Simulation summary

Cd2InLiTe4 [I-42m, no. 121] was studied in DFT (PBEsol), where its formation energy equals -0.48 eV per atom.
Within r2SCAN meta-GGA, Ge2PdPtTi2 [P-4m2, no. 115] (remark: doubtful) is found to have a mean electronic relative permittivity of 18.68 and a long-wavelength refractive index (mean over directions) of 4.322.
Al2Se3 [Cc] was studied in HISS, where its volume equals 25.1 Å³ per atom. In the lab, Al2Se3 (Cc) shows a volume of 24.63 Å³/atom (diffraction).
Within r2SCAN meta-GGA, zinc-blende CdTe [F-43m] (+1.12% shear strain between [001] and [110]) is found to have a calculated band gap of 1.14 eV. When unstrained CdTe (F-43m) is measured, the band gap is 1.44 eV.
Within HSE06 hybrid DFT, CdMg2O5Zn2 [I-4m2, no. 119] is found to have a calculated smallest direct gap of 2.751 eV, a hole mass (harmonic mean over directions) of 0.996 m_e, a shear modulus (Hill average) of 40.73 GPa, a Young's modulus (Hill average) of 110.5 GPa, an elastic constant C11 of 205.6 GPa and an elastic constant C12 of 65.15 GPa.
Within PET-OMat-S (machine-learned potential), BeCd2Se3 [P3m1, no. 156] (remark: without LO-TO splitting) is found to have a highest zone-center phonon of 526 cm⁻¹.
As2SSe2 [C2/m, no. 12] was studied in rVV10, where its volume equals 24.4 Å³ per atom.
AgCuInSc [F-43m, no. 216] was studied in vdW-DF-cx (remark: doubtful: it includes the strain energy of another functional's geometry), where its formation energy equals -0.31 eV per atom.